With DFT-PBE, we obtain for Zn2SeTe (P3m1, No. 156) an atomic volume of 26.5 Å3/atom.
With MACE-MPA-0 (machine-learned potential), we obtain for Al2Co (I4/mmm, No. 139) an atomic volume of 12.6 Å3/atom.
Calculations on Hf6TaNbC8 (C2/m, No. 12) (-3% biaxial strain in the (001) plane) with DFT-r2SCAN yield an atomic volume of 11.6 Å3/atom.
With PET-OMAD-S (machine-learned potential), we obtain for YSc2InN4 (Cm, No. 8) (+0.5% uniaxial strain along [100]) an atomic volume of 12.3 Å3/atom.
With DFT-PBE, we obtain for SrMnNO2 (P4/mmm, No. 123) an atomic volume of 11.5 Å3/atom.
Calculations on CoSb6Te2 (P-62m, No. 189) (at 3 GPa) with MACE-MPA-0 (machine-learned potential) yield an atomic volume of 25.5 Å3/atom.
With DFT-PBEsol, we obtain for CdTe (P63/mmc) an atomic volume of 27.4 Å3/atom. Experimentally, CdTe (F-43m) has a volume of 34.01 Å³/atom (diffraction).
Calculations on BiNbSe4 (P2/m) (+3% biaxial strain in the (100) plane) with PBE+D3(BJ) yield an atomic volume of 25.8 Å3/atom.